Simulation summary

| formula | space group | system | functional | remark | result | observed |
|---|---|---|---|---|---|---|
| AuCuAl4 | I422, no. 97 | neutral Cu on the Au site (Cu_Au), supercell size: 24 atoms | GGA-PBEsol | - | average outward displacement of the defect's nearest neighbors -0.074 Å; largest displacement of a host atom 0.079 Å | - |
| Hg3SSeTe(11-20) slab | P3m1, no. 156 | thickness t = 4.5 Å | HSE | - | calculated direct gap Eg,dir 1.943 eV | - |
| ordered Ga0.6Al0.4As | Cm, no. 8 | Fe substitutional on Ga (Fe_Ga) (site 1 of 3), substitution level 1/9 | SCAN | doubtful: it includes the strain energy of another functional's geometry | substitutional energy 1.52 eV | - |
| ordered Zr0.25Ti0.75O2 | C222, no. 21 | - | GGA-PBE | - | cell volume per atom 12.4 Å3/atom | - |
| CdZnO2 | Pmmm | - | GGA-PBEsol | - | cell volume per atom 11.4 Å3/atom | - |
| zinc-blende CdTe | F-43m | (110) surface, 11.5 Å film | r²SCAN | - | IP 5.48 eV | ionisation energy = 5.8 eV ((110) face) |
| TiSi(010) slab | Cmmm, no. 65 | thickness t = 6.3 Å | vdW-DF-cx | - | work function φ 3.72 eV | - |
| In4Ga3P6As | Cm, no. 8 | neutral missing P atom (v_P) (site 2 of 6), supercell size: 28 atoms | r²SCAN | - | average outward displacement of the defect's nearest neighbors -0.163 Å; largest displacement of a host atom 0.457 Å | - |
| CsCd4As3 | P4/mmm, no. 123 | Rb substitutional on Cs (Rb_Cs), substitution level 1/4 | r²SCAN | - | substitutional energy 0.20 eV | - |
| HfSnS4 | Imma | (110) surface, 10.4 Å film | r²SCAN | - | IP 6.46 eV | - |
| LaIrSi3 | I4mm | neutral Ir vacancy, 25-atom cell | GGA-PBE | - | density of states within about 0.4 eV of the Fermi energy 0.353 states/eV per atom | - |
| MoN | P6_3/mmc, no. 194 | P substitutional on N (P_N), substitution level 1/16 | r²SCAN | - | substitutional energy 1.87 eV | - |
| Ag3Pt | Pm-3m, no. 221 | - | LDA | - | cell volume per atom 15.7 Å3/atom | - |
| HfTi2VO8 | P2, no. 3 | Sb substitutional on Hf (Sb_Hf), substitution level 1/4 | GGA-PBEsol | - | unit-cell parameter a 4.599 Å; lattice parameter b 5.510 Å; c-axis lattice parameter 4.967 Å; ⟨d⟩ from the doped site to its 6 NNs 2.007 Å; volume change per atom -0.081 % | - |
| epsilon-Au3In | - | Ga substitutional on In (Ga_In), Ga doping level: 25% | r²SCAN | - | unit-cell parameter a 4.642 Å; lattice parameter b 6.043 Å; c-axis lattice parameter 5.194 Å; ⟨d⟩ from the doped site to its 12 NNs 2.924 Å; volume change per atom -1.166 % | - |
| In5AlAsNSb4 | Pm | - | PET-OMAD-S (machine-learned potential) | - | transverse elastic wave velocity in the polycrystal 1.895 km/s; Debye temperature derived from elastic moduli 206.4 K | - |
| NaCuSe | P4/nmm | Pb substituting for Cu, 1 in 8 | GGA-PBEsol | - | substitutional energy 1.73 eV | - |
| ordered Sn0.75Ge0.25Se2 | P-3m1, no. 164 | 2D sheet, number of layers: 2 | HSEsol | - | calculated band gap 0.85 eV | - |
| In2GaAlAs4(010) slab | Cm, no. 8 | thickness t = 6.2 Å | r²SCAN | - | calculated direct gap Eg,dir 0.848 eV | - |
| 4H-GaSe | - | - | r²SCAN+D3(BJ) | - | unit-cell parameter a 3.755 Å; c-axis lattice parameter 32.08 Å; calculated density 5.042 g cm⁻³; nearest-neighbor distance averaged over all atoms 2.444 Å; average interlayer spacing 8.021 Å | a = 3.755, c = 31.99 Å (4-layer polytype, crystal structure determination); GaSe (hexagonal (lamellar)): density = 5.01 g/cm³ |
| wurtzite InSb | - | - | GGA-PBEsol | - | cell volume per atom 34.7 Å3/atom | InSb (F-43m): volume = 33.98 Å³/atom (diffraction) |
| ordered SrTe0.75S0.25 | Pm-3m, no. 221 | - | GGA-PBEsol | - | E_form -1.79 eV/atom | - |
| RhNiAs | P4/nmm | (100) surface, 5.3 Å film | GGA-PBEsol | doubtful | density of states within about 0.2 eV of the Fermi energy 0.654 states/eV per atom | - |
| Y4HfZrO10 | Amm2 | Ca substituting for Y (site 1 of 2), 1 in 8 | GGA-PBE | - | unit-cell parameter a 10.90 Å; lattice parameter b 4.132 Å; c-axis lattice parameter 11.25 Å; ⟨d⟩ from the doped site to its 6 NNs 2.353 Å; volume change per atom 0.485 % | - |
| HfWV2O8 | Pmmm, no. 47 | - | GGA-PBEsol | - | cell volume per atom 10.9 Å3/atom | - |
| TiWN | P3m1, no. 156 | - | SevenNet-0 (machine-learned potential) | - | C44 96.67 GPa | - |
| Zn2CdSSe2 | P1, no. 1 | - | r²SCAN | - | hole conductivity effective mass (directional harmonic mean) 0.351 mₑ; Cd3SSe2–Zn3SSe2 mixing energy (R3 endmembers as reference) 9.387 meV per atom | - |
| In2AlPAs2 | Imm2, no. 44 | - | BLYP | - | conduction-band effective mass 0.04 mₑ | - |
| BaPbTi2O6 | I4mm | neutral Ba interstitial, 30-atom cell | GGA-PBEsol | - | largest displacement of a host atom 1.054 Å | - |
| AlInGa6Sb6As2 | Imm2, no. 44 | - | r²SCAN+rVV10 | - | cell volume per atom 27.8 Å3/atom | - |
| In2AlSb3 | P3m1, no. 156 | Ge substitutional on In (Ge_In) (site 2 of 2), Ge doping level: 12.5% | r²SCAN | - | calculated gap between the highest occupied and lowest unoccupied levels 0.000 eV | - |
| Si3Ge3N8 | Pm | - | GGA-PBE | - | Ge3N4–Si3N4 mixing energy (P63/m endmembers as reference) 15.38 meV per atom | - |